How well do first-principles methods describe Sm10S19 (P42/n)?

Volume: calculated: r2SCAN meta-GGA 21.59 Å³/atom | experiment: 21.35 Å³/atom (diffraction)